When Sn2Hg3K2S8 (Aea2) is measured, the band gap is 2.4 eV (α, orthorhombic).
Task: estimate the LC-ωPBE result for α-Sn2Hg3K2S8 (structure relaxed with r2SCAN+rVV10).
Answer: calculated band gap Eg 6.91 eV

In experiments on TiCu2Rb2S4 (P42/mcm), the band gap is 2.19 eV (optical absorption).
Task: estimate the an optimally tuned hybrid with spin-orbit coupling result for TiCu2Rb2S4 (P4_2/mcm) (at the r2SCAN geometry).
Answer: calculated band gap Eg 3.21 eV

Task: estimate the vdW-DF3-opt2 result for Sr-122 (I4/mmm).
Answer: calculated band gap Eg 0.00 eV

In experiments on CaTiO3 (orthorhombic perovskite, Pnma), the band gap is 3.5 eV.
Task: estimate the DFT (PBEsol) result for cubic CaTiO3 (Pm-3m).
Answer: calculated band gap Eg 1.89 eV

Q: What does r2SCANh give for jadarite LiNaHSiB3O8?
A: The calculated band gap Eg is 6.95 eV.

Task: estimate the HSEsol result for orthorhombic barium bromide.
Answer: calculated band gap Eg 5.28 eV

Q: What does vdW-DF-cx give for strontium nitrate (Pa-3)?
A: The calculated band gap Eg is 3.81 eV.

Task: estimate the LAK result for tetragonal erbium orthophosphate (remark: 4f levels left out).
Answer: calculated band gap Eg 6.90 eV

Measurements on TlGaSe2 (C2/c) find a band gap of 1.95 eV (monoclinic, indirect).
Q: What does G0W0@r2SCAN, plus r2SCAN's shift by spin-orbit coupling give for monoclinic TlGaSe2 (C2/c) (on the r2SCAN+rVV10 structure)?
A: The calculated band gap Eg is 2.05 eV.

Q: What does an optimally tuned hybrid with spin-orbit coupling give for Cs3As (P63cm) (on the r2SCAN+rVV10 structure)?
A: The calculated band gap Eg is 0.88 eV.

As measured, BaCrO4 (Pnma) has a band gap of 2.6 eV.
Task: estimate the r2SCAN0 result for barite-type barium chromate.
Answer: calculated band gap Eg 5.62 eV

Task: estimate the HSEsol result for ThBa3Se7 (Imm2).
Answer: calculated band gap Eg 1.74 eV